Q: What does non-SCC DFTB (tight binding) give for SiO2 (C2221, No. 20)?
A: The atomic volume is 13.9 Å³ per atom.
Experiment gives it a volume of 15.08 Å³/atom (diffraction).

Q: What does r2SCAN+D3(BJ) give for Ga4TeSeS2 (Cm, No. 8) ((100)-plane biaxial strain: +1%)?
A: The atomic volume is 25.3 Å³ per atom.

Q: What does HSE06 give for K2MgSiS4 (I-42m, No. 121)?
A: The atomic volume is 23.8 Å³ per atom.

Task: estimate the r²SCAN result for CsAlC2S6 (R-3, No. 148).
Answer: atomic volume 24.5 Å³ per atom

Task: estimate the optPBE-vdW result for ScMnNi2 (P4/mmm, No. 123).
Answer: atomic volume 13.9 Å³ per atom

Q: What does vdW-DF2 give for MgAcSiBr (R-3m)?
A: The atomic volume is 32.5 Å³ per atom.

Task: estimate the rVV10 result for PdSiS3 (C2/m, No. 12) (uniaxial strain ε = -2.25% along [010]).
Answer: atomic volume 21.0 Å³ per atom

Q: What does LDA give for YAuNi (Imma, No. 74)?
A: The atomic volume is 16.9 Å³ per atom.